Computed values

| Compound | Space group | System | expt. | Method | Remark | Result |
|---|---|---|---|---|---|---|
| 3C-GaP | - | - | hole mass 0.5 m_e (298 K) | LAK | - | harmonic mean of the directional hole effective masses 0.249 mₑ |
| ScBi2FeO6 | R3 | - | - | PBEsol | not the ground state | harmonic mean of the directional hole effective masses 3.062 mₑ; Voigt–Reuss–Hill shear modulus 43.04 GPa; Young's modulus (Voigt–Reuss–Hill average) 114.3 GPa; elastic modulus C11 216.4 GPa; elastic modulus C12 123.6 GPa; elastic modulus C13 57.98 GPa |
| NbWGe2Si2 | Cm | - | - | PBEsol | - | mean atomic volume 15 Å³/atom |
| Cu6SeS5 | Cm | - | - | PET-OMat-S (machine-learned potential) | without LO-TO splitting | highest phonon wavenumber at q = 0 (without LO–TO splitting) 426 cm^-1 |
| WZrTe4 | Cm | under 3 GPa pressure | - | r²SCAN+D3(BJ) | - | mean atomic volume 26 Å³/atom |
| ZnSnN2 | P-4m2 | - | - | PBE | - | ρ 6.329 g cm⁻³; average nearest-neighbour interatomic distance 2.076 Å |
| YInN2 | P4/mmm | - | - | PBE | - | unit-cell parameter a 3.405 Å; lattice parameter c 4.814 Å; ρ 6.897 g cm⁻³; average nearest-neighbour interatomic distance 2.407 Å; shortest center-to-vertex distance in the Y coordination polyhedron 2.407 Å; distance from Y to its farthest first-shell neighbor 2.407 Å |
| c-Si | - | - | highest zone-centre phonon 520.9 cm⁻¹ (Raman) | LAK | without LO-TO splitting | highest phonon wavenumber at q = 0 (without LO–TO splitting) 520 cm^-1 |
| antifluorite K2PtCl6 | - | - | - | PBEsol | - | static dielectric constant ε_0 8 |
| CdZnS2 | P3m1 | - | - | PBEsol | - | ΔE_f -0.7 eV/atom |
| ZrCuPb2 | P4/nmm | +3.6% isotropic strain within the (001) plane | - | EAM (force field) | doubtful: it relaxed to a cell whose proportions differ from the given one's by over 8% | E_strain 12.52 meV/atom; half-trace of the in-plane stress tensor (compression negative) 2.167 GPa |
| TlAuSnF6 | P3m1 | - | - | PBE | - | ρ 6.693 g cm⁻³; average nearest-neighbour interatomic distance 2.140 Å; unit-cell parameter a 6.001 Å; lattice parameter c 5.044 Å; average Au-site bond length (9 nearest neighbors) 2.954 Å |